Simulation summary

According to r²SCAN, TiNb5NiPt in No. 25 (biaxial ε∥ = -1.5%, (100) plane) has an a-axis length of 5.142 Å, a unit-cell parameter b of 5.037 Å, a unit cell dimension c of 5.011 Å, a density of 9.803 g/cm³, a mean distance to the closest neighbouring atom of 2.574 Å and a distance from platinum to the closest atom in its first coordination shell of 2.783 Å.

At the r²SCAN level, Ge2Si3C2 in R3m (at 1.5 GPa) shows an a-axis length of 3.426 Å, a unit cell dimension c of 61.13 Å, a density of 4.066 g/cm³, a mean distance to the closest neighbouring atom of 2.041 Å, a distance from germanium to the closest atom in its first coordination shell of 1.974 Å and a distance from germanium to the furthest atom in its first coordination sphere of 2.363 Å.

According to r²SCAN, NiPd5Si3 in No. 119 has an a-axis length of 4.011 Å, a unit cell dimension c of 16.57 Å, a density of 8.410 g/cm³, a mean distance to the closest neighbouring atom of 2.414 Å, a distance from silicon to the closest atom in its first coordination shell of 2.381 Å and a distance from silicon to the furthest atom in its first coordination sphere of 2.495 Å.

At the GGA-PBE level, Sm2Mn2In in No. 127 shows an a-axis length of 7.476 Å and a unit cell dimension c of 4.122 Å.

At the r²SCAN level, Sc3IrZn2 in No. 139 (biaxial ε∥ = +1%, (001) plane) shows an a-axis length of 4.694 Å, a unit cell dimension c of 19.53 Å, a density of 7.067 g/cm³, a mean distance to the closest neighbouring atom of 2.828 Å, a distance from iridium to the closest atom in its first coordination shell of 2.808 Å and a distance from iridium to the furthest atom in its first coordination sphere of 2.865 Å.

At the r²SCAN level, NbVN2 in No. 25 ([010] axis strained uniaxially by +1.5%) shows an a-axis length of 2.765 Å, a unit-cell parameter b of 2.903 Å, a unit cell dimension c of 4.901 Å, a density of 7.254 g/cm³, a mean distance to the closest neighbouring atom of 2.132 Å and a distance from nitrogen to the closest atom in its first coordination shell of 2.105 Å.

At the GGA-PBEsol level, LuAu3As2 in No. 12 (at a pressure of 2.5 GPa) shows an a-axis length of 15.50 Å, a unit-cell parameter b of 4.244 Å, a unit cell dimension c of 7.284 Å, a density of 13.28 g/cm³, a mean distance to the closest neighbouring atom of 2.585 Å and a distance from lutetium to the closest atom in its first coordination shell of 2.805 Å.

According to r²SCAN, rock-salt yttrium monoselenide has an a-axis length of 5.759 Å, a density of 5.837 g/cm³, a mean distance to the closest neighbouring atom of 2.880 Å, a distance from selenium to the closest atom in its first coordination shell of 2.880 Å and a distance from selenium to the furthest atom in its first coordination sphere of 2.880 Å. Experimentally, it has a = 5.701 Å (powder X-ray diffraction).

According to r²SCAN, Pb7S3Se3Te in No. 160 (biaxial ε∥ = -1%, (0001) plane) has an a-axis length of 4.299 Å, a unit cell dimension c of 75.20 Å, a density of 7.909 g/cm³, a mean distance to the closest neighbouring atom of 3.039 Å, a distance from tellurium to the closest atom in its first coordination shell of 3.211 Å and a distance from tellurium to the furthest atom in its first coordination sphere of 3.211 Å.

At the r2SCAN+D3(BJ) level, C2H7ClN4O5 in No. 14 shows an a-axis length of 8.029 Å, a unit cell dimension c of 9.521 Å, a density of 1.922 g/cm³, a mean distance to the closest neighbouring atom of 1.167 Å, an angle between the a and c axes of the conventional cell of 106.2 degrees and a distance from hydrogen to the closest atom in its first coordination shell of 1.009 Å.

According to GGA-PBEsol, FeCo2Ga4 in No. 139 (biaxial ε∥ = -1.2%, (001) plane) has an a-axis length of 5.536 Å, a density of 8.483 g/cm³, a mean distance to the closest neighbouring atom of 2.433 Å, a distance from gallium to the closest atom in its first coordination shell of 2.433 Å, a distance from gallium to the furthest atom in its first coordination sphere of 2.433 Å and a strain perpendicular to the (001) plane of 1.564 %.

At the GGA-PBE level, V3Co2Al in No. 227 shows an a-axis length of 10.71 Å.

At the r²SCAN level, MgZr3O in No. 63 shows an a-axis length of 3.322 Å, a unit-cell parameter b of 11.81 Å, a unit cell dimension c of 9.441 Å, a density of 5.633 g/cm³ and a mean distance to the closest neighbouring atom of 2.409 Å.

At the r2SCAN+rVV10 level, Ge3Cl2Br4 in No. 164 (biaxial ε∥ = +3.6%, (0001) plane) shows an a-axis length of 4.095 Å, a unit cell dimension c of 17.82 Å, a density of 3.904 g/cm³, a mean distance to the closest neighbouring atom of 2.780 Å, a distance from germanium to the closest atom in its first coordination shell of 2.713 Å and a distance from germanium to the furthest atom in its first coordination sphere of 2.837 Å.

According to r²SCAN, Y6AgIn5 in No. 65 ([001] axis strained uniaxially by -0.8%) has an a-axis length of 5.321 Å, a unit-cell parameter b of 15.98 Å, a unit cell dimension c of 7.369 Å, a density of 6.444 g/cm³, a mean distance to the closest neighbouring atom of 3.202 Å and a distance from yttrium to the closest atom in its first coordination shell of 3.177 Å.

At the GGA-PBEsol level, CoNi5 in No. 123 (biaxial ε∥ = +1%, (001) plane) shows an a-axis length of 2.466 Å, a unit cell dimension c of 10.33 Å, a density of 9.314 g/cm³, a mean distance to the closest neighbouring atom of 2.443 Å, a distance from cobalt to the closest atom in its first coordination shell of 2.443 Å and a distance from cobalt to the furthest atom in its first coordination sphere of 2.466 Å.

According to HSE, AlAu3O6 in No. 12 ([010] axis strained uniaxially by +1%) (remark: doubtful: two programs disagree under PBEsol) has an a-axis length of 9.047 Å.

At the r2SCAN+rVV10 level, Ni2AsI in No. 160 (at a pressure of 0.5 GPa) shows an a-axis length of 3.684 Å, a unit cell dimension c of 20.22 Å, a density of 6.692 g/cm³, a mean distance to the closest neighbouring atom of 2.356 Å, a distance from arsenic to the closest atom in its first coordination shell of 2.305 Å and a distance from arsenic to the furthest atom in its first coordination sphere of 2.309 Å.

According to HSE06+D3, carbon diselenide (CSe2) in No. 136 (at a pressure of 1 GPa) has an a-axis length of 5.377 Å, a unit cell dimension c of 6.052 Å, a density of 3.226 g/cm³, a mean distance to the closest neighbouring atom of 1.683 Å, a distance from selenium to the closest atom in its first coordination shell of 1.683 Å and a distance from selenium to the furthest atom in its first coordination sphere of 1.683 Å.

At the HSE level, Cd2Zn6SeSTe6 in Cm shows an a-axis length of 28.27 Å, a unit-cell parameter b of 4.326 Å, a unit cell dimension c of 7.488 Å, a density of 5.439 g/cm³, a mean distance to the closest neighbouring atom of 2.582 Å and an angle between the a and c axes of the conventional cell of 95.05 degrees.

According to PBE+U, Na2Ni5Ge4O14 in P-1 has an a-axis length of 5.705 Å, a unit-cell parameter b of 7.681 Å and a unit cell dimension c of 8.311 Å.

At the r2SCAN+rVV10 level, Ge2Te3 in No. 162 ([0001] axis strained uniaxially by +1%) shows an a-axis length of 6.935 Å, a unit cell dimension c of 7.146 Å, a density of 5.893 g/cm³, a mean distance to the closest neighbouring atom of 2.617 Å, a distance from germanium to the closest atom in its first coordination shell of 2.416 Å and a distance from germanium to the furthest atom in its first coordination sphere of 2.932 Å.

At the r²SCAN level, InGa3PSb3 in Amm2 (-1.5% biaxial strain in the (100) plane) shows an a-axis length of 4.339 Å, a unit-cell parameter b of 8.442 Å, a unit cell dimension c of 11.97 Å, a density of 5.455 g/cm³, a mean distance to the closest neighbouring atom of 2.516 Å and a distance from antimony to the closest atom in its first coordination shell of 2.583 Å.

According to HSE06+D3, C2H12N12O4 in C2/c (at 1 GPa) has an a-axis length of 20.21 Å, a unit-cell parameter b of 4.207 Å, a unit cell dimension c of 14.78 Å, a density of 1.704 g/cm³, a mean distance to the closest neighbouring atom of 1.131 Å and a distance from oxygen to the closest atom in its first coordination shell of 0.985 Å. In the lab, C2H12N12O4 (C2/c) shows a = 20.62, b = 4.31, c = 15.051 Å (173 K, X-ray diffraction, on the paper's own axes).

At the r²SCAN level, TaRh2 in No. 65 (biaxial ε∥ = +0.75%, (100) plane) shows an a-axis length of 3.885 Å, a unit-cell parameter b of 12.10 Å, a unit cell dimension c of 3.842 Å, a density of 14.23 g/cm³, a mean distance to the closest neighbouring atom of 2.698 Å and a distance from rhodium to the closest atom in its first coordination shell of 2.676 Å.

At the r²SCAN level, fluorite-type titanium hydride shows an a-axis length of 4.409 Å, a density of 3.865 g/cm³, a mean distance to the closest neighbouring atom of 1.909 Å, a distance from titanium to the closest atom in its first coordination shell of 1.909 Å and a distance from titanium to the furthest atom in its first coordination sphere of 1.909 Å. In the lab, it shows a = 4.44 Å (fcc) and a density of 3.752 g/cm³ (fcc).

At the r²SCAN level, Mg2SnZnO4 in No. 10 (at a pressure of 16 GPa) shows an a-axis length of 5.268 Å, a unit-cell parameter b of 2.980 Å, a unit cell dimension c of 5.584 Å, a density of 5.985 g/cm³ and a mean distance to the closest neighbouring atom of 2.080 Å.

According to r²SCAN, RhNi2Cu5 in No. 12 has an a-axis length of 8.090 Å, a unit-cell parameter b of 3.566 Å, a unit cell dimension c of 7.140 Å, a density of 9.670 g/cm³, a mean distance to the closest neighbouring atom of 2.500 Å and an angle between the a and c axes of the conventional cell of 116.2 degrees.

At the r²SCAN level, In7GaAs4Bi4 in No. 6 ([010] axis strained uniaxially by +1%) shows an a-axis length of 7.775 Å, a unit-cell parameter b of 4.549 Å, a unit cell dimension c of 15.01 Å, a density of 6.388 g/cm³, a mean distance to the closest neighbouring atom of 2.703 Å and a distance from bismuth to the closest atom in its first coordination shell of 2.729 Å.

At the r²SCAN level, δ-tantalum nitride shows an a-axis length of 4.396 Å, a density of 15.24 g/cm³ and a mean distance to the closest neighbouring atom of 2.198 Å. Experimentally, it has a = 4.33 Å (powder) and a density of 15.6 g/cm³ (δ, fcc).

According to r²SCAN, AgGe2Te3 in No. 15 (biaxial ε∥ = -2%, (010) plane) has an a-axis length of 7.090 Å, a unit-cell parameter b of 12.75 Å, a unit cell dimension c of 7.076 Å, a density of 7.015 g/cm³, a mean distance to the closest neighbouring atom of 2.878 Å and a distance from germanium to the closest atom in its first coordination shell of 2.860 Å.

At the r²SCAN level, OsRuFe2P4 in Pm shows an a-axis length of 5.350 Å, a unit-cell parameter b of 3.095 Å, a unit cell dimension c of 5.977 Å, a density of 8.840 g/cm³, a mean distance to the closest neighbouring atom of 2.228 Å and an angle between the a and c axes of the conventional cell of 90.25 degrees.